Calculated properties

Task: estimate the r2SCAN result for B2 RhY [Pm-3m].
Answer: volume 20 Å^3/atom
Experiment gives RhY (Pm-3m) a volume of 19.77 Å³/atom (diffraction).

Q: What does r2SCAN give for monoclinic B<sub>3</sub>Cd<sub>4</sub>LuO<sub>10</sub> [Cm]?
A: The volume is 12 Å^3/atom.
In the lab, it shows a volume of 11.77 Å³/atom (293 K, diffraction).

Task: estimate the r2SCAN result for GdFeO3 [Pnma].
Answer: volume 11 Å^3/atom
Experimentally, GdFeO3 (Pnma) has a volume of 11.50 Å³/atom (diffraction).

Task: estimate the r2SCAN result for monoclinic CsSbSe<sub>2</sub> [P2<sub>1</sub>/c].
Answer: volume 37 Å^3/atom
As measured, it has a volume of 35.65 Å³/atom (diffraction).

Task: estimate the revTPSS result for trigonal Cr<sub>2</sub>N [P-31m].
Answer: volume 10 Å^3/atom
Measurements on it find a volume of 9.97 Å³/atom (diffraction).

Q: What does revPBE+D3 give for cubic S<sub>4</sub>Tl<sub>3</sub>V [I-43m]?
A: The volume is 26 Å^3/atom.
Experiment gives it a volume of 26.41 Å³/atom (diffraction).

Q: What does PET-OMATPES (a learned potential that was trained on r2SCAN), at its own relaxed structure and not DFT's give for Li<sub>2</sub>O<sub>4</sub>W-I?
A: The volume is 13 Å^3/atom.
When it is measured, the volume is 13.61 Å³/atom (diffraction).

Task: estimate the vdW-DF3-opt2 result for crocoite (CrO<sub>4</sub>Pb).
Answer: volume 15 Å^3/atom
When it is measured, the volume is 14.67 Å³/atom (diffraction).

Q: What does PBE0 give for B33 ZrNi [Cmcm]?
A: The volume is 16 Å^3/atom.
Measurements on it find a volume of 16.65 Å³/atom (diffraction).

Task: estimate the RPBE result for α-BLi<sub>3</sub>O<sub>3</sub>.
Answer: volume 9 Å^3/atom
Experiment gives BLi3O3 (P21/c) a volume of 8.74 Å³/atom (diffraction).

Q: What does MS2 give for cubic CaO<sub>3</sub>Zr [Pm-3m]?
A: The volume is 14 Å^3/atom.
Experiment gives it a volume of 12.99 Å³/atom (diffraction).

Task: estimate the HSE06+D3 result for hexagonal AgGeYb [P-62m].
Answer: volume 20 Å^3/atom
Experimentally, it has a volume of 19.81 Å³/atom (diffraction).